HSE gives the (11-20) trigonal Rb2NaRhCl6 surface (P-3m1, #164) (10.4 Å film) an E_surf of 0.15 J m⁻².
DFT-LDA predicts that a Na atom occupying a Ca lattice site in cubic Laves phase CaPd2 (12.5% Na) has a density of states within about 0.4 eV of the Fermi energy of 0.493 states/eV per atom.
GGA-PBEsol gives the (110) surface of AgCuIn2Bi2 (F222) (9.7 Å film) an E_surf of 0.50 J m⁻².
GGA-PBEsol predicts that a neutral Mo vacancy in A15 Mo3Ge (32-atom cell, Ge-rich) has an E_form of 1.73 eV.
HISS gives trigonal TaSi2 (P3_212, #153) a density of states within about 0.4 eV of the Fermi energy of 0.233 states/eV per atom.
MACE-MPA-0 (machine-learned potential) predicts that a neutral H interstitial defect in orthorhombic Sn2Ge3Si3 (Amm2, #38) (32-atom cell, from the pure elements) has an E_form of 0.74 eV.
GGA-PBEsol gives the (0001) trigonal Ca2IrZn6 surface (P-3m1, #164) (17.9 Å film) a density of states within about 0.2 eV of the Fermi energy of 0.483 states/eV per atom.
GGA-PBEsol predicts that rhombohedral Ga13CN (R3m, #160) has an elastic Debye temperature θD of 318.8 K.
PBEsol+DMFT predicts that a Ti atom occupying a vanadium lattice site in rhombohedral TaNb4VN6 (R3, #146) (1 in 4) has a largest lasting magnetic moment of any d shell in the paramagnetic regime of 0.146 μ_B and a maximum instantaneous local moment of a d shell of 1.674 μ_B.
GGA-PBEsol gives Mg substituting for Ni in B20 NiSi (P213) (1 in 16) a ΔE_sub of 2.62 eV.
r2SCAN+rVV10 gives a Sb atom occupying a Mg lattice site in tetragonal Mg2AgInS4 (I-42m, #121) (1 in 10) (remark: doubtful: the moment doesn't fit the electron count, so bands are partly filled on this k-mesh) a net magnetic moment of the simulation cell (spin only) of 0.750 μ_B and a largest atomic spin magnetic moment of 0.219 μ_B.
r2SCAN+rVV10 predicts that the (110) orthorhombic PtPd2Cu surface (Cmcm, #63) (10.8 Å film) has a work function of 5.05 eV.
DFT-LDA gives orthorhombic IrB (Cmcm, #63) a density of states within about 0.2 eV of the Fermi energy of 0.126 states/eV per atom.
MS-PBEl predicts that orthorhombic ScTaO4 (Cmmm, #65) has a cell volume per atom of 12.2 Å³/atom.
r²SCAN predicts that the (101) tetragonal Mg2Pd surface (I4/mcm, #140) (10.5 Å film) has an E_surf of 1.11 J m⁻².
PBEsol+DMFT predicts that CrWN2 (Cm) has a largest lasting magnetic moment of any d shell in the paramagnetic regime of 2.355 μ_B and a maximum instantaneous local moment of a d shell of 2.797 μ_B.
r²SCAN gives an As atom occupying an O lattice site (site 1 of 4) in monoclinic CdZn3O4 (P2_1, #4) (1 in 16) a ΔE_sub of 5.20 eV.
r2SCAN-L predicts that a S atom occupying a Sb lattice site in monoclinic In7As5Sb2 (C2/m, #12) (1 in 4) has a density of states within about 0.4 eV of the Fermi energy of 0.446 states/eV per atom.
r²SCAN predicts that a neutral Cu vacancy (next to 6 Au, 4 Cu and 2 Pt) in orthorhombic PtAu5Cu6 (Immm, #71) (36-atom cell) has a density of states within about 0.4 eV of the Fermi energy of 0.257 states/eV per atom.
r²SCAN gives hexagonal Sc2Se (P6_3/mmc, #194) a density of states within about 0.2 eV of the Fermi energy of 1.732 states/eV per atom.
r2SCAN+SOC predicts that the (110) cubic HfAuCuIn surface (F-43m, #216) (6.9 Å film) has a density of states within about 0.2 eV of the Fermi energy of 0.664 states/eV per atom.
HSE predicts that cubic Ba6ScPbO2 (Fm-3m, #225) (remark: doubtful: it includes the strain energy of another functional's geometry) has an enthalpy of formation of -1.04 eV/atom.
PET-OMat-S (machine-learned potential) gives the (100) surface of CaMnOS (Cmc21) (7.5 Å film) (remark: not the ground state; doubtful: the cells may differ in a second way, such as a distortion that only some of them made, so their differences needn't come from the stated change) an E_surf of 0.59 J m⁻².
rev-vdW-DF2 predicts that a Nb atom occupying a Ti lattice site (6-fold site) in cubic Ti2Ni (Fd-3m, #227) (1 in 16) (remark: doubtful: it includes the strain energy of another functional's geometry) has a ΔE_sub of 0.51 eV.
Experiment gives Fe2B (I4/mcm) an ordered moment of 1.9 μB (tetragonal CuAl2-type, for Fe). r2SCAN+rVV10 gives tetragonal Fe2B (I4/mcm, #140) a density of states within about 0.4 eV of the Fermi energy of 0.462 states/eV per atom, a degree of spin polarisation around EF of -44.22 % and a largest atomic spin magnetic moment of 2.495 μ_B.
GGA-PBEsol predicts that Cr substituting for Nb in KNbO3 (P4mm) (16.7% Cr) has a net magnetic moment of the simulation cell (spin only) of 1 μ_B and a largest atomic spin magnetic moment of 0.890 μ_B.
DFT-LDA predicts that neutral antisite Co on the Au sublattice in orthorhombic Sc5Co2Au (Fmmm, #69) (32-atom cell, from the pure elements) (remark: doubtful: it includes the strain energy of another functional's geometry) has an E_form of 1.68 eV.
PET-OMat-S (machine-learned potential) predicts that tetragonal TaAu2Cu (P4/mmm, #123) has an enthalpy of formation of -0.07 eV/atom.
DFT-LDA predicts that a Bi atom occupying a S lattice site (site 3 of 3) in monoclinic HfS3 (P2_1/m, #11) (1 in 24) (remark: doubtful) has a net magnetic moment of the simulation cell (spin only) of 0.339 μ_B and a largest atomic spin magnetic moment of 0.065 μ_B.
GGA-PBEsol predicts that neutral antisite Ge on the Mo sublattice (next to 2 V) in tetragonal VMo5Ge2 (P-4m2, #115) (32-atom cell, from the pure elements) has an E_form of 1.68 eV.
GAM predicts that the (11-20) hexagonal SrNiCuSi surface (P-6m2, #187) (6.1 Å film) has a work function of 3.19 eV.
GGA-PBEsol gives the (10-10) trigonal In2Ga4As3Sb3 surface (P31m, #157) (12.7 Å film) a theoretical band gap of 0.60 eV.